Simulation summary

Ba4HfSn2RuO12 (No. 166) by r²SCAN => net moment 0.10 μB/atom
CrCo4 (I4/m), (001) surface, 6.9 Å film by r²SCAN (remark: doubtful: the cells may be in different spin or electronic states, so their differences needn't come from the stated change) => net moment 1.83 μB/atom
Cr2Pd3Pt5 (No. 6) by vdW-DF2 (remark: not the ground state) => net moment 0.60 μB/atom
CoPdNi2 (11-20) (No. 160), 7.7 Å thick film by HSE (remark: doubtful: the run may have ended in a false, metastable or unconverged electronic or spin state) => net moment 1.02 μB/atom
CoAuAgSn2 (11-20) (No. 156), 8.7 Å thick film by HSE03 => net moment 0.36 μB/atom
MgRuO4 (No. 88) by HSE => net moment 0.33 μB/atom
CrCo2 (Cmcm), (010) surface, 12.8 Å film by GGA-PBEsol => net moment 0.30 μB/atom
half-Heusler NiMnSb (110), 4.1 Å thick film by LDA => net moment 1.33 μB/atom
HfV2O6 (110) (No. 12), 12.9 Å thick film by r2SCAN+D3(BJ) => net moment 0.22 μB/atom
EuAl2Ge2 (No. 164) by HSE12 => net moment 1.40 μB/atom; vs observed: saturation moment per atom = 1.4 μB (trigonal CaAl2Si2-type, single crystal, 2 K, isothermal magnetization)
CoRuCu10 (No. 8) by HSE => net moment 0.27 μB/atom
RuCo2Ni2 (100) (No. 12), 3.6 Å thick film by optPBE-vdW => net moment 0.95 μB/atom